Simulation summary

AlB2N3 (space group R32)
functional: rVV10
remark: doubtful
reciprocal of the direction-averaged inverse hole effective mass: 1.150 mₑ

rhombohedral AlGaNSb (space group R3m, no. 160), at 4 GPa
functional: LDA
remark: doubtful
mean carrier speed at the Fermi energy: 9.499 10⁵ m/s

orthorhombic Na₂O₃Te (space group Pma2, no. 28), -0.75% uniaxial strain along [100]
functional: GGA-PBE
reciprocal of the direction-averaged inverse hole effective mass: 1.808 mₑ

InTe, sheet
functional: r²SCAN
E_vac − E_CBM: 3.95 eV

monoclinic CdMgO₈Si₂Zn₂ (space group C2, no. 5)
functional: WC
effective mass of electrons: 0.34 mₑ

ZnSnO3 (space group Cm)
functional: GGA-PBE
atomic volume: 12.8 Å³ per atom

trigonal CoNiSn (space group P3m1, no. 156)
functional: LDA
net magnetic moment μ: 0.02 Bohr magnetons per atom

cubic O₈SiZr₃ (space group P4̄3m, no. 215), +3.6% uniaxial strain along [110]
functional: HSE06@PBE
computed minimum direct band gap: 5.682 eV

Ir5CoAl6 (space group Cmmm), -1% uniaxial strain along [100]
functional: PET-OMat-S (machine-learned potential)
atomic volume: 13.3 Å³ per atom

Zr2VWTe8, sheet
functional: LDA
remark: not the ground state
average DOS within approximately ±0.2 eV of the Fermi level: 0.673 states/eV per atom
DOS spin polarization near EF: 25.36 %

tetragonal Al₄MnPt (space group I4/mmm, no. 139)
functional: SevenNet-0 (machine-learned potential)
Hill-averaged shear modulus GH: 33.29 GPa
Hill-averaged Young's modulus: 90.26 GPa

tetragonal O₉Pb₃Ti₂Zr (space group P4mm, no. 99), +0.75% biaxial strain in the (001) plane
functional: PBE+U
reciprocal of the direction-averaged inverse hole effective mass: 0.588 mₑ

trigonal GaInP₂ (space group P3m1, no. 156), +3% uniaxial strain along [11-20]
functional: HSE06@PBE
computed energy gap: 1.20 eV
experiment: unstrained Ga0.5In0.5P (alloy, F-43m): band gap = 1.9 eV (298 K, direct, random alloy (disordered Ga/In))

monoclinic Ga₄InN₆Y (space group Cm, no. 8), +3.6% biaxial strain in the (010) plane
functional: PET-MAD-S 1.6+D3(BJ) (machine-learned potential)
atomic volume: 13.4 Å³ per atom

monoclinic Ag₃O₄V, -1.5% biaxial strain in the (001) plane
functional: GGA-PBE
atomic volume: 14.8 Å³ per atom
experiment: unstrained Ag3O4V (C2/c): volume = 14.58 Å³/atom (100 K, diffraction)

low quartz (O₂Si), -3% biaxial strain in the (0001) plane, other dimensions held
functional: PET-MAD-S 1.6 (machine-learned potential)
remark: without LO-TO splitting
highest optical phonon frequency at Γ: 1117 1/cm
experiment: unstrained O2Si (P3221): highest zone-centre phonon = 1157 cm⁻¹ (1.5 K, infrared reflectivity fit)

HfSSe₅Sn₂, isolated sheet
functional: GGA-PBE
lattice parameter a: 3.806 Å
unit cell dimension b: 19.92 Å
average nearest-neighbour interatomic distance: 2.677 Å
thickness excluding van der Waals radii: 3.225 Å
minimum distance from Sn to its nearest neighbors: 2.616 Å
maximum first-shell bond length around tin: 2.784 Å

tetragonal Cl₂LiNa (space group P4/mmm, no. 123), -1.5% biaxial strain in the (001) plane
functional: GGA-PBE
remark: doubtful
lowest optical phonon frequency at Γ (imaginary shown as negative): -71.44 1/cm

rhombohedral MoSeTe (space group R3m, no. 160)
functional: PBE+D3(BJ)
formation energy: -0.45 eV/atom

orthorhombic BaO₆SrTi₂ (space group Amm2, no. 38), +1% biaxial strain in the (001) plane
functional: rigid-ion Morse (force field)
remark: doubtful
energy difference ΔE with respect to the unstrained lattice: 2.645 meV per atom
mean in-plane stress (negative in compression): 3.353 GPa

orthorhombic Mo₃Te₈W (space group Pmm2, no. 25), -0.8% biaxial strain in the (010) plane
functional: TASK
reciprocal of the direction-averaged inverse hole effective mass: 0.663 mₑ

monoclinic CoGe (space group C2/m, no. 12)
functional: LDA
lattice parameter a: 11.44 Å
unit cell dimension b: 3.672 Å
lattice parameter c: 4.821 Å
density: 8.753 g/cm^3
average nearest-neighbour interatomic distance: 2.342 Å
lattice parameter β (conventional cell): 99.49 deg
experiment: a = 11.65, b = 3.807, c = 4.945 Å (on the paper's own axes), density = 8.24 g/cm³ (Ni3Sn4 type, pycnometric)

orthorhombic GaN₆Sc₄Y (space group Cmmm, no. 65), +1.6% biaxial strain in the (010) plane
functional: r²SCAN
maximum first-shell bond length around gallium: 2.318 Å
out-of-plane strain normal to (010): -1.013 %

monoclinic C₃Nb₂Ta₃Ti (space group Cm, no. 8)
functional: SCAN
remark: doubtful: it includes the strain energy of another functional's geometry
formation energy: -0.62 eV/atom

Ta2Nb2S5Te3 (space group Cm)
functional: PBE+D3(BJ)
average Nb-site bond length (first coordination sphere): 2.476 Å

monoclinic Li₂NbO₆Ta (space group C2, no. 5), +0.75% biaxial strain in the (001) plane
functional: SevenNet-0 (machine-learned potential)
atomic volume: 12.7 Å³ per atom

Se₄TaZr, isolated sheet, +0.8% biaxial strain in its plane
functional: LDA
work function Φ: 5.21 eV

zinc-blende InAs (space group F-43m), -1% biaxial strain in the (001) plane
functional: r²SCAN+D4
atomic volume: 27.9 Å³ per atom
experiment: unstrained InAs (F-43m): volume = 27.79 Å³/atom (diffraction)

rhombohedral C₃N₄Nb₂Ti₅ (space group R3m, no. 160)
functional: r²SCAN
atomic volume: 10.2 Å³ per atom

perovskite LaNiO₃ (space group R3̄c, no. 167)
functional: PBE+U
atomic volume: 11.7 Å³ per atom
experiment: volume = 11.30 Å³/atom (diffraction)

CaPb9Co2 (space group P6/mmm)
functional: LDA
net magnetic moment μ: 0.00 Bohr magnetons per atom

hexagonal MoNbS₂Se₂ (space group P6̄m2, no. 187)
functional: PET-OMat-S (machine-learned potential)
remark: doubtful: it includes the strain energy of another functional's geometry
formation energy: -0.79 eV/atom